Computed values

## Ti3CN2 [No. 71], (0 0 1) surface plane, 18.0 Å thick film
r²SCAN results
theoretical E_g: 0.00 eV

## BaSrTi2O6 [Amm2]
GGA-PBE results
theoretical E_g: 1.84 eV
observed: Ba0.5Sr0.5TiO3 (alloy, Pm-3m): optical gap 3.05 eV (film, spin-coated at 5500 rpm on Si, annealed at 850 C, Tauc plot from reflectance)

## α-PbO2-type SnO2 [Pbcn], (100) surface, 9.6 Å film
HSE06@PBE results
theoretical E_g: 2.52 eV
observed: SnO2 (Pbcn): band gap 3.79 eV (film, (100) face, optical transmittance)

## Hg2Cd2S3Se [No. 156]
HSE results
theoretical E_g: 0.85 eV

## AgReO4 (silver perrhenate) [No. 88]
GGA-PBEsol results
remark: doubtful
theoretical E_g: 1.80 eV

## Al4As3Sb [No. 8], (0 1 0) surface plane, 10.3 Å thick film
GGA-PBEsol results
theoretical E_g: 0.58 eV

## B2O3 [R-3c], sheet, 4 layers
HSE06@PBE results
theoretical E_g: 6.84 eV
observed: bulk B2O3 (amorphous): optical gap 7.2 eV

## InScN2 [No. 59]
GW (G0W0@PBE) results
theoretical E_g: 2.86 eV

## ZrO2 (zirconia) [No. 137], (1 0 0) surface plane, 9.1 Å thick film
WC results
theoretical E_g: 2.88 eV
observed: bulk ZrO2 (tetragonal, P42/nmc): band gap 5.8 eV

## K3ScV2O8 [P-3m1]
GGA-PBE results
theoretical E_g: 3.03 eV

## Se2S7 [No. 1]
PBE+D3(BJ) results
theoretical E_g: 1.43 eV

## Hf3SiO8 [No. 12]
HSEsol results
theoretical E_g: 4.22 eV